Simulation summary

We ran PBEsol on Ba<sub>2</sub>TiPdO<sub>6</sub> in #225 (remark: doubtful) and found that its low-frequency dielectric constant is 68.3.
When KNaPH in P3m1 is calculated with PBEsol, the low-frequency dielectric constant is 12.7.
When K2AuH5 in I4mm is calculated with PBEsol, the low-frequency dielectric constant is 6.4.
We ran PBEsol on LaCoH<sub>6</sub> in #166 and found that its low-frequency dielectric constant is 28.3.
We ran r2SCAN on Al<sub>2</sub>TeSe<sub>4</sub> in #87 (-3% uniaxial strain along [110]) and found that its low-frequency dielectric constant is 16.5.
We ran PBEsol on SrCaZnAs<sub>2</sub> in #36 (remark: doubtful) and found that its low-frequency dielectric constant is 18.1.
When LuCdPO in #166 (on the lattice of LuZnPO) is calculated with r2SCAN (remark: doubtful), the low-frequency dielectric constant is 15.2.
Experimentally, CuAlS2 (I-42d) has a static permittivity of 7.78 (average over crystal directions). We ran r2SCAN on CuAlS2 in P-4m2 and found that its low-frequency dielectric constant is 8.0.
We ran PBEsol+U on YCuS<sub>2</sub> in #166 and found that its low-frequency dielectric constant is 9.9.
We ran PBEsol on CdBe<sub>4</sub>S<sub>2</sub>Se<sub>3</sub> in #44 (+3% uniaxial strain along [010], other dimensions held) and found that its low-frequency dielectric constant is 9.1.
When CsRb2MgBr5 in Immm (+0.75% biaxial strain in the (100) plane) is calculated with r2SCAN+D3(BJ), the low-frequency dielectric constant is 6.3.
As measured, unstrained GaP (cubic, F-43m) has a static permittivity of 11.11. When wurtzite GaP (+1% biaxial strain in the (11-20) plane) is calculated with r2SCAN, the low-frequency dielectric constant is 11.3.
We ran PBEsol on SrV<sub>2</sub>O<sub>6</sub> in #12 and found that its low-frequency dielectric constant is 11.4.
We ran PBEsol on ordered LiIn<sub>0.5</sub>Al<sub>0.5</sub>S<sub>2</sub> in #82 and found that its low-frequency dielectric constant is 7.6.
We ran r2SCAN on BeZnTe<sub>2</sub> in #31 (-1.2% uniaxial strain along [001]) and found that its low-frequency dielectric constant is 9.4.
We ran r2SCAN on KGaC2O6 in R-3 (on the lattice of KAlC2O6) and found that its low-frequency dielectric constant is 6.5.
We ran PBEsol on ordered Mg<sub>0.2</sub>Zn<sub>0.8</sub>O in #12 and found that its low-frequency dielectric constant is 22.4.
We ran r2SCAN on FrAgCu<sub>2</sub>TeSe in #8 (1 + 1 superlattice) and found that its low-frequency dielectric constant is 6.8.
We ran PBEsol on LiSr<sub>2</sub>LaSe<sub>4</sub> in #10 and found that its low-frequency dielectric constant is 24.7.
We ran r2SCAN on BaSrBi<sub>2</sub>S<sub>5</sub> in #8 (+3.6% shear strain between [100] and [010]) and found that its low-frequency dielectric constant is 53.4.
Experimentally, BiAlO3 (R3c) has a static permittivity of 94.2 (rhombohedral, ceramic, 298 K). When rhombohedral BiAlO<sub>3</sub> is calculated with r2SCAN+D3(BJ), the low-frequency dielectric constant is 51.3.
When Lu<sub>2</sub>Ge<sub>2</sub>O<sub>7</sub> in #227 (on the lattice of Lu2Si2O7) is calculated with r2SCAN, the low-frequency dielectric constant is 13.3.
We ran r2SCAN on NaAuBaTeSe in #3 (-2.4% uniaxial strain along [010], other dimensions held) and found that its low-frequency dielectric constant is 10.9.
We ran PBEsol on LiIrSe2 in #164 (same cell size and shape as LiIrS2) (remark: doubtful) and found that its low-frequency dielectric constant is 22.0.